DFT results

[r²SCAN] Ba3 Mo2 O7 (I4/mmm): largest atom-resolved magnetic moment = 0.85 μ_B, μ_0M_s = 0.00 T
[r²SCAN] Hf2 N4 Zr1 (Cmcm): calculated minimum direct energy gap = 0.49 eV
[LDA] La1 Sb1 Te1 (P4/nmm): atomic volume = 29.3 A^3/atom
[r²SCAN] BaCd4Ge2 (Cmmm), (061) surface (remark: perhaps lowered by a distortion): γ_surf = 0.60 J/m2
[HSE] Cd1 Ga1 Sb1 Te1 (R3m): aa component of the lattice thermal conductivity tensor at 300 K (phonon Boltzmann equation, DFT-HSE06) = 8.85 W/m-K, lattice thermal conductivity κ_b at 300 K from HSE06 BTE calculations = 8.85 W/m-K, lattice part of the thermal conductivity parallel to c at 300 K (Boltzmann transport theory, HSE06 hybrid DFT) = 6.79 W/m-K, cutoff MFP giving half of the total lattice thermal conductivity at 300 K by the BTE with the HSE06 hybrid functional = 67.9 nm, direction-averaged LTC in the isotopically pure limit at 300 K (phonon BTE at the HSE06 level) = 8.35 W/m-K, relative weight of the four-phonon channel in the scattering of phonons that carry heat, from HSE06-based Boltzmann transport at 300 K = 17.2 %
[r²SCAN] Ca5Au3 (I4/mcm): atomic volume = 27.8 A^3/atom; vs measured: volume 27.83 Å³/atom (diffraction)
[r²SCAN] double perovskite Sr₂AlTaO₆ (Fm3̄m): r2SCAN phonon thermal conductivity κ_ph in the direction of best heat conduction at 300 K = 9.20 W/m-K
[r2SCAN+rVV10] CaTe (I-4m2): atomic volume = 37.3 A^3/atom; vs measured: CaTe (Fm-3m): volume 31.93 Å³/atom (diffraction)
[r2SCANh, of the electrons alone, at long wavelengths] rhombohedral LaGaO₃ (R3̄c): Δn = 0.049, index of refraction (n) = 2.093
[r²SCAN] MgHg2O3 (Cmc21): atomic volume = 15.4 A^3/atom
[r²SCAN] ordered CdSnSb₁.₅P₀.₅(100) surface (C2): γ_surf = 0.47 J/m2
[PBEsol, with HSE06's band energies] ordered ZnGe₀.₅Si₀.₅As₂ (I4̄), carriers: electrons: electron mobility along the highest-mobility axis (full matrix elements) = 1900 cm²/(V s), electron mobility perpendicular to the c axis in a tetragonal, trigonal or hexagonal crystal = 1700 cm²/(V s), electron mobility μ_n parallel to c (tetragonal, trigonal or hexagonal symmetry) = 1900 cm²/(V s), μ(m*_DOS/m_0)^(3/2) for electrons = 330 cm²/(V s), electron transport relaxation time τ_e = 210 fs, abs(S) at n_e = 10¹⁸ cm⁻³ (same model) = 300 uV/K
[r²SCAN] C3 Nb2 V1(201) surface (C2/m): γ_surf = 1.73 J/m2
[anisotropic Eliashberg theory in r2SCAN] S2 Sc3 Se2 (C2/m): superconducting transition temperature from anisotropic Eliashberg theory in r2SCAN, including any correction for spin-orbit coupling = 0.1 K
[HSE] O5 S1 Ti1 (Pna2₁): calculated minimum direct energy gap = 4.21 eV
[r²SCAN] Ho1 Ru1 Si2(100) surface (P2₁/m): γ_surf = 1.54 J/m2